ScSnGeSbSe₃S₂ (space group P3m1, No. 156) by rVV10 → m_e* 0.57 m₀
lead selenite (space group P2₁/m, No. 11), ultrathin sheet, number of layers: 1 by rev-vdW-DF2 → ionization potential (IP) 6.15 eV
zirconia (space group P4₂/nmc, No. 137), (100) surface plane, film thickness 5.4 Å by RPBE (remark: doubtful: it includes the strain energy of another functional's geometry) → γ_surf 1.52 J m-2 [experimental value: ZrO2 (tetragonal, P42/nmc): mean surface energy 0.9 J/m² (powder, nanostructure, surface enthalpy, nanocrystalline, area from XRD crystallite size, oxide melt solution calorimetry)]
SiMoN₂H₄ (space group Amm2, No. 38), ultrathin sheet, 2-layer-thick film by DFT-LDA → theoretical minimum vertical band gap 1.882 eV
ordered Cs₀.₅K₀.₅Br, (112̄0)-cut slab, ~7 Å thick, outermost Cs replaced by Na by PBE0@PBE → ionization potential (IP) 7.30 eV
ordered W₀.₅Mo₀.₅Si₂ (space group P2₁/m, No. 11), (010) surface plane, film thickness 6.8 Å by rSCAN → work function Φ 4.32 eV
YSc₅N₆ (yttrium scandium nitride) (space group C2/m, No. 12), (100) surface plane, film thickness 9.6 Å by PET-OMat-S (machine-learned potential) → γ_surf 2.55 J m-2
GaAl2Sb3, (11-20) film, about 9 Å thick ({110} on the underlying cubic axes), with Bi for the outermost Sb by DFT (PBE) → electron affinity 3.80 eV
Sn₂GeSe₆, neutral Sn-on-Se antisite (Sn_Se) (next to 1 Ge and 2 Sn) in a sheet, cell size N_atoms = 27 by HSEsol (remark: doubtful) → ionization potential (IP) 5.04 eV
WTeMoO9 (space group P3m1) by HSEsol (remark: doubtful: it includes the strain energy of another functional's geometry) → formation energy referenced to the P3̄m1 phases of W₂MoO₉ and Te₂MoO₉ -24.90 meV/atom
purple plague (Al₂Au), (111) surface plane, film thickness 6.9 Å by DFT (PBEsol) → mean nearest-neighbor separation 2.573 angstrom, film thickness (nucleus to nucleus) 4.957 angstrom, minimum distance between any two atoms 2.553 angstrom
TiSSe (space group P3m1, No. 156), ultrathin sheet, 2-layer-thick film by DFT-LDA → near-Fermi-level density of states (DOS, window half-width ≈ 0.2 eV) 0.258 states/eV per atom
InGaSb2 (space group P3m1), (11-20) surface, 4.5 Å film by DFT-LDA → ionization potential (IP) 5.11 eV
sphalerite-type cadmium telluride, (110) surface plane, film thickness 6.9 Å by DFT (PBE) → electron affinity 3.57 eV [experimental value: CdTe (F-43m): electron affinity 4.28 eV (p-type)]
TiPtSi (titanium platinum silicide) (space group Pnma, No. 62), (001) surface plane, film thickness 7.4 Å by DFT (PBE) → γ_surf 2.21 J m-2
Ti₂Pt₂AlAs (titanium platinum aluminum arsenide) (space group Pmn2₁, No. 31) by PET-OMAD-S (machine-learned potential) → B_0 166 GPa
GeBi₂Se₂Te₂ (space group Pmm2, No. 25) by DFT (PBE) → calculated density 6.553 g/cm3, mean nearest-neighbor separation 2.817 angstrom, a-axis length 5.979 angstrom, cell length b 6.135 angstrom, c 12.49 angstrom, average distance from Bi to its 6 nearest neighbors 3.074 angstrom
lanthanum tantalate (space group Cmc2₁, No. 36), neutral interstitial La (Laᵢ), supercell size: 24 atoms, reference: pure elements by DFT-LDA → formation energy 2.57 eV
HfThSi₂O₈ (space group I4̄m2, No. 119), (100) surface plane, film thickness 6.9 Å by hybrid DFT (HSE06) → electron affinity 2.48 eV
beta-bismuth tetratitanate, neutral Bi vacancy (V_Bi), cell size N_atoms = 34 by DFT (PBE) → total spin moment m_s of the cell 1 μ_B, maximum site-projected spin moment 0.502 μ_B
ordered Zr₀.₅Ti₀.₅O₂ (space group P2/c, No. 13) by HSEsol → theoretical minimum vertical band gap 4.276 eV [experimental value: Zr0.5Ti0.5O2 (alloy, Pbcn): band gap 3.65 eV (diffuse reflectance at room temperature)]
γ-TaNO, (001) surface plane, film thickness 6.4 Å by PET-MAD-S 1.6 (machine-learned potential) → γ_surf 1.19 J m-2
FeCuCo₂Mn₂Ni₂ (space group P4mm, No. 99) by PET-OMat-S (machine-learned potential) → volume per atom 11.7 Å^3/atom
ordered GaTe₀.₅Se₀.₅ (space group P6₃mc, No. 186), ultrathin sheet, 4-layer-thick film by DFT-LDA (remark: doubtful: the gap is so narrow that the bands may be inverted) → m_e* 0.14 m₀